1. Ti₃Ir₂Ga₃ in P6̄2m, hexagonal, cell parameters taken from Ti₃Co₂Ga₃: DFT-PBEsol calculated bandgap energy 0.0 eV
2. Ag₃NbS₂TeSe in Cm, monoclinic, +2% biaxial strain parallel to (001): DFT-r2SCAN calculated bandgap energy 1.4 eV
3. Pb₂CdS₂Se in P3m1, trigonal: DFT-r2SCAN calculated bandgap energy 1.0 eV
4. ZrMo2O8 in C2/c, -2.4% uniaxial strain along [010], other dimensions held: DFT-HSE06 calculated bandgap energy 4.4 eV
5. YAsO3 in R3m: DFT-HSE06 calculated bandgap energy 5.6 eV
6. Cs₂SrS₂O₈ in R3̄m, rhombohedral: DFT-HSE06 calculated bandgap energy 7.6 eV
7. BaAl2O4 in P6322, +1.5% uniaxial strain along [1-100]: DFT (LDA) calculated bandgap energy 3.8 eV [measured: BaAl2O4 (P63): optical gap = 6.5 eV (roughly, at 10 K, by ultraviolet excitation spectroscopy, on a powder)]
8. LiGeNO in R3m: DFT (LDA) calculated bandgap energy 2.5 eV
9. Y₄SeS₅ in Cm, monoclinic: r²SCAN+D3(BJ) calculated bandgap energy 1.9 eV
10. Hf₂SSe₂Te in P3m1, trigonal, ε_[112̄0] = +1.5%, uniaxial: r²SCAN+D3(BJ) calculated bandgap energy 0.0 eV
11. RhIr₂ in P3̄m1, trigonal: r²SCAN+rVV10 calculated bandgap energy 0.0 eV
12. ZrMo₃CN₃ in P3m1, trigonal: DFT-HSE06 calculated bandgap energy 0.0 eV
13. Mn₂OSe in I4̄2d, tetragonal: DFT-r2SCAN (remark: not the ground state) calculated bandgap energy 0.2 eV
14. Mo₃Ru₅ in P6̄m2, hexagonal: DFT-PBEsol calculated bandgap energy 0.0 eV
15. Pb₂SrHf₂O₇ in I4/mmm, tetragonal: DFT-HSE06 calculated bandgap energy 3.6 eV
16. MgBeGe2As4 in I-4, on the lattice of MgBeSn2As4: DFT-PBEsol calculated bandgap energy 0.2 eV